DFT results

cubic Cs<sub>2</sub>AgBiCl<sub>6</sub>, ε<sub>biax</sub> = -1.2% in the (111) plane by DFT (LDA) -> calculated minimum direct band gap 2.468 eV
Pb3ZrTi2O9 (Pmm2), +1% biaxial strain in the (100) plane by DFT-r2SCAN (remark: doubtful) -> directionally averaged hole effective mass (harmonic mean) 0.559 m0
3R-WS2 (R3m) by PET-OMAD-S+D3(BJ) (machine-learned potential) -> mean atomic volume 16 Å³ per atom; vs expt.: volume = 17.74 Å³/atom (diffraction)
Fe2Co3Au3 (Pmmm) by DFT-PBEsol -> magnetization M 1.4 μB per atom
ordered In<sub>0.5</sub>Al<sub>0.5</sub>P (P-4m2), ε<sub>biax</sub> = +1.6% in the (001) plane by GW (G₀W₀@PBE) -> calculated minimum direct band gap 2.200 eV; vs expt.: In0.5Al0.5P (zincblende random alloy, F-43m): smallest direct gap = 2.6 eV (film, low-temperature optical absorption)
SnGa<sub>2</sub>Te<sub>4</sub>, 2D form by DFT-PBEsol -> DOS within ~0.2 eV of E<sub>F</sub> 0.302 states/eV per atom
GeSi5C6 (P3m1), +3% uniaxial strain along [11-20], other dimensions held by GLLB-SC -> effective mass of electrons 0.43 m0
WTiV<sub>2</sub>O<sub>8</sub> (C2/m) by DFT-PBE -> DOS within ~0.4 eV of E<sub>F</sub> 0.516 states/eV per atom, spin polarization P close to the Fermi level 73.52 %, maximum site-projected spin moment 1.501 μ_B
KMgNiO<sub>6</sub>I (P312), ε<sub>biax</sub> = +2.4% in the (0001) plane by DFT-PBEsol -> magnetization M 0.2 μB per atom
TaNbSe<sub>5</sub> (Amm2) by SevenNet-l3i5 (machine-learned potential) -> lowest optical-branch frequency at the BZ center (negative for an imaginary mode) -64.81 cm-1
ordered InSbSe<sub>0.5</sub>Te<sub>2.5</sub> (Cm) by DFT (LDA) -> mean atomic volume 30 Å³ per atom
ordered CsI<sub>0.5</sub>Br<sub>0.5</sub> (Fm-3m), ε<sub>biax</sub> = +1.6% in the (001) plane by SevenNet-0 (machine-learned potential) -> E<sub>strain</sub> 1.209 meV per atom, direction-averaged in-plane stress σ<sub>ip</sub> (positive for tension) 0.279 GPa
BaSr<sub>2</sub>Ru<sub>3</sub>O<sub>9</sub> (P4/mmm), ε<sub>biax</sub> = +0.8% in the (100) plane by DFT-PBEsol -> unit-cell edge length c 11.88 Å, ρ 6.829 g/cm^3, average nearest-neighbor distance 2.123 Å, d<sub>min</sub>(Ru–first shell) 1.952 Å, maximum distance from Ru to its first-shell neighbors 2.014 Å, ε<sub>zz</sub> (z normal to the (100) plane) -0.683 %
ordered Zr<sub>0.5</sub>Ti<sub>0.5</sub>O<sub>2</sub> (P-42<sub>1</sub>m) by PET-OMat-S (machine-learned potential) -> mean atomic volume 12 Å³ per atom
TaInPCl, 2D form, both in-plane lattice constants changed by -1.5% by DFT-PBE (remark: without LO-TO splitting) -> maximum zone-center phonon frequency (no LO-TO splitting) 442 cm-1
Fe3Co4PtPd4 (Pmm2), -2.25% biaxial strain in the (010) plane by DFT-r2SCAN -> DOS within ~0.4 eV of E<sub>F</sub> 0.581 states/eV per atom, spin polarization P close to the Fermi level -52.08 %, maximum site-projected spin moment 3.262 μ_B
In<sub>2</sub>GaSb<sub>2</sub>As (Cm) by DFT-PBE -> mean atomic volume 32 Å³ per atom
ordered In<sub>0.5</sub>Ga<sub>1.5</sub>NAs (Pm), uniaxial [010] strain of +1% by WC -> mean atomic volume 18 Å³ per atom
BaSrOSe (P4/mmm) by DFT-HSE06 -> calculated minimum direct band gap 2.912 eV
ZnAl2S4, sheet by PBE+D3(BJ) (remark: doubtful) -> workfunction 3.2 eV
ordered Ta<sub>0.5</sub>Nb<sub>0.5</sub>S<sub>1.5</sub>Se<sub>0.5</sub> (P3m1), ε<sub>biax</sub> = -0.8% in the (0001) plane by LDA (VWN) -> DOS within ~0.2 eV of E<sub>F</sub> 0.830 states/eV per atom
fluorite HfO<sub>2</sub> by DFT-PBE -> lowest optical-branch frequency at the BZ center (negative for an imaginary mode) 217.1 cm-1
SrCaHf2O6 (Fm-3m), on the lattice of SrCaTi2O6 by HSE03 -> calculated minimum direct band gap 5.286 eV
ordered In<sub>0.75</sub>Ga<sub>0.25</sub>Se (P3m1), ε<sub>biax</sub> = -1% in the (0001) plane by PET-OMAD-S+D3(BJ) (machine-learned potential) -> E<sub>strain</sub> 1.498 meV per atom, direction-averaged in-plane stress σ<sub>ip</sub> (positive for tension) -0.928 GPa
W by WC -> DOS within ~0.2 eV of E<sub>F</sub> 0.470 states/eV per atom, average band velocity magnitude at E<sub>F</sub> 8.063 10⁵ m/s
demicheleite-(I) (BiSI) by PBE0@PBE -> calculated bandgap 3.1 eV; vs expt.: optical gap = 1.64 eV (optical absorption)
RbSn2As3O12 (R-3), on the lattice of RbSn2P3O12 by PBEsol+D3 -> effective mass of electrons 0.42 m0
ordered Mg<sub>0.5</sub>Cd<sub>0.5</sub>S (P4/mmm) by PET-MAD-S 1.6 (machine-learned potential) -> enthalpy of formation -1.2 eV/atom
MgCdZn2O4 (Pm) by PBE0@PBE -> calculated bandgap 3.1 eV
Ba<sub>2</sub>BiTaO<sub>6</sub> (Fm-3m), using the Pb<sub>2</sub>BiTaO<sub>6</sub> cell parameters by DFT-PBE -> calculated minimum direct band gap 2.425 eV; vs expt.: Ba2BiTaO6 (R-3): band gap = 3.2 eV (film, 40 nm, optical absorption)
KYCuO<sub>3</sub> (Imm2) by DFT-PBE -> calculated bandgap 0.0 eV
zinc blende ZnO, ε<sub>biax</sub> = -1.5% in the (111) plane by GW (G₀W₀@PBE) -> calculated bandgap 1.7 eV; vs expt.: unstrained ZnO (zinc blende, F-43m): band gap = 3.27 eV